Calculated properties

We ran EAM (force field) on Al2CuTi3 (space group P2/m, monoclinic) and found that its wavenumber of the lowest-lying optical phonon at the Brillouin zone centre (negative if imaginary) is 73.81 cm^-1.
We ran DFT (r2SCAN) on Al5W (space group P6322, hexagonal) and found that its E_f is -0.2 eV per atom.
We ran HSE06@PBE on SnZrBa2O6 (space group Cmmm, orthorhombic) (with the lattice vectors of Pb2ZrSnO6) and found that its calculated Eg is 5.4 eV. In the lab, unstrained BaZr0.5Sn0.5O3 (alloy, Pm-3m) shows a band gap of 4.2 eV (UV-vis diffuse reflectance at room temperature).
We ran DFT-PBEsol on AuCdPb8 (space group C222) (on the lattice of AuCdSn8) (remark: doubtful) and found that its mean density of states in a window of roughly ±0.2 eV centred on EF is 0.328 states/eV per atom.
We ran DFT-PBE on a sheet of ScBCO and found that its hole effective mass mh* harmonically averaged over directions is 0.406 mₑ.
When RuHfSr2O6 (space group I4/m, tetragonal) is calculated with DFT-PBEsol, the magnetization M is 0.2 μB/atom.
When NbPtS2Se2 (space group P2/m) is calculated with LDA (VWN), the mean density of states in a window of roughly ±0.2 eV centred on EF is 0.649 states/eV per atom.
When Mn2CaSb2 (space group P-3m1, trigonal) (-0.8% equibiaxial strain in (0001)) is calculated with BLYP, the calculated Eg is 0.2 eV.
We ran DFT-PBEsol on In2PAs (space group Pmn21, orthorhombic) (remark: doubtful: the gap is so narrow that the bands may be crossed or inverted) and found that its calculated minimum direct band gap is 0.037 eV.
We ran DFT-PBE on Hf3SiSe8 (space group C2/m, monoclinic) and found that its mean density of states in a window of roughly ±0.4 eV centred on EF is 0.229 states/eV per atom.
We ran PET-OMat-S (machine-learned potential) on Mg8S4Te3Se (space group P3m1, trigonal) and found that its shear modulus (VRH average) is 15.10 GPa, its Young's modulus (Voigt–Reuss–Hill average) is 40.59 GPa, its elastic stiffness constant C11 is 66.09 GPa, its elastic stiffness constant C12 is 36.00 GPa, its elastic stiffness constant C13 is 30.41 GPa and its elastic stiffness constant C33 is 64.79 GPa.
When Ga2InAlP4 (space group P3m1) (P3m1 order with 10% unlike pairs) is calculated with DFT-PBEsol, the ρ_calc is 3.921 g/cm^3, the mean nearest-neighbour (NN) spacing is 2.381 angstrom, the a-axis length is 3.915 angstrom and the length of lattice vector c is 25.85 angstrom.
When rock salt PbTe (space group Fm-3m, cubic) (+2% axial strain along [001] at fixed cross-section) is calculated with revPBE, the calculated minimum direct band gap is 0.897 eV. In experiments on unstrained PbTe (rocksalt, Fm-3m), the smallest direct gap is 0.32 eV (300 K).
When MoSi2-type Al2Os ((001) biaxial strain, ε∥ = +1.6%, ε⊥ = 0) is calculated with DFT-PBE, the mean nearest-neighbour (NN) spacing is 2.657 angstrom, the minimum distance from Os to its nearest neighbors is 2.657 angstrom and the longest center-to-vertex distance in the Os coordination polyhedron is 3.235 angstrom.
We ran DFT-PBE on Ga2B3N3P2 (space group Cm, monoclinic) (at 10 GPa) and found that its average volume per atom is 10 Å³/atom.
We ran DFT (LDA) on rutile NiF2 ((001) biaxial strain, ε∥ = +3%, ε⊥ = 0) (remark: doubtful) and found that its wavenumber of the lowest-lying optical phonon at the Brillouin zone centre (negative if imaginary) is 151.7 cm^-1.
We ran DFT-PBEsol on Fe2BaP2I2 (space group Immm, orthorhombic) (NSP calculation) and found that its a-axis length is 5.265 angstrom, its unit-cell parameter b is 6.798 angstrom, its length of lattice vector c is 10.04 angstrom, its ρ_calc is 5.222 g/cm^3 and its mean nearest-neighbour (NN) spacing is 2.356 angstrom.
When WNiSr2O6 (space group P4/mcc, tetragonal) is calculated with SCAN (remark: not the ground state), the spin polarisation near the Fermi level is 34.65 % and the largest local spin magnetic moment μ_spin is 1.686 μ_B. Experimentally, WNiSr2O6 (I4/m) has an ordered moment of 1.9 μB (for Ni, give or take 0.2, at 1.5 K, by neutron diffraction, on a powder).
When a sheet of Bi2Te3 is calculated with DFT-PBE, the wavenumber of the lowest-lying optical phonon at the Brillouin zone centre (negative if imaginary) is 35.00 cm^-1.
We ran hybrid DFT (HSE06) on a sheet of Ga2SbPSe6 (remark: doubtful) and found that its electron affinity is 4.2 eV.
When CdSiTe2 (space group P-6m2) is calculated with LDA+SOC (remark: doubtful), the mean density of states in a window of roughly ±0.2 eV centred on EF is 0.115 states/eV per atom.
When a sheet of WSeTe is calculated with DFT (LDA), the valence band maximum below the vacuum level is 5.1 eV.
We ran DFT (LDA) on BiAsPI (space group P3m1, trigonal) and found that its mean density of states in a window of roughly ±0.4 eV centred on EF is 0.379 states/eV per atom.
When MgZnSc4O8 (space group F-43m) (+2.4% uniaxial strain along [001], other dimensions held) is calculated with DFT (r2SCAN), the mean nearest-neighbour (NN) spacing is 2.069 angstrom, the minimum distance from Sc to its nearest neighbors is 2.119 angstrom and the longest center-to-vertex distance in the Sc coordination polyhedron is 2.148 angstrom.